| Compound | Symmetry | Functional | Remark | Heat of formation [eV per atom] | experimental value |
|---|---|---|---|---|---|
| fluorite-type SnO₂ | Fm3̄m | rSCAN | doubtful: it includes the strain energy of another functional's geometry | -1.70 | SnO2 (cassiterite, P42/mnm): formation enthalpy -581 kJ/mol, or -2.01 eV/atom (298 K) |
| Al₂YScN₄ | P4mm | GGA-PBE | - | -1.29 | - |
| WTiC | I4̄m2 | PW91 | - | -0.41 | - |
| ordered Hf₀.₅Zr₀.₅N | P6̄m2 | GGA-PBEsol | - | -1.87 | - |
| La3YN | Pm-3m | MACE-MPA-0 (machine-learned potential) | - | -0.52 | - |
| Sr₄SO₃ | Pm3̄m | DFT-LDA | - | -2.83 | - |
| Al₃NiPtIr | P4mm | SevenNet-l3i5 (machine-learned potential) | - | -0.87 | - |
| RhNiAl2 | P4/mmm | GGA-PBE | - | -0.83 | - |
| ordered Hf₀.₂₅Ti₀.₇₅N | Cmmm | MACE-MPA-0 (machine-learned potential) | - | -1.77 | - |
| tetragonal PbTiO3 | P4mm | GGA-PBE | doubtful: it includes the strain energy of another functional's geometry | -2.29 | formation enthalpy -286.5 kcal/mol (distorted CaTiO3 type, 298 K) |
| half-Heusler PtTiGe | F4̄3m | GGA-PBEsol | - | -0.90 | - |
| TaRuCo2 | P4/mmm | SevenNet-l3i5 (machine-learned potential) | - | -0.23 | - |
| AlGa₂ScN₄ | Cmmm | DFT-LDA | doubtful: it includes the strain energy of another functional's geometry | -1.15 | - |
| TiTaNb2C4 | P4/mmm | GGA-PBEsol | - | -0.75 | - |
| SrSi₂ | P6/mmm | r²SCAN | - | -0.36 | SrSi2 (I41/amd): formation enthalpy -120.9 kJ/mol (298 K, Knudsen effusion mass spectrometry and weight loss) |
| Nb2Zr2CN | P4mm | r²SCAN | - | -0.72 | - |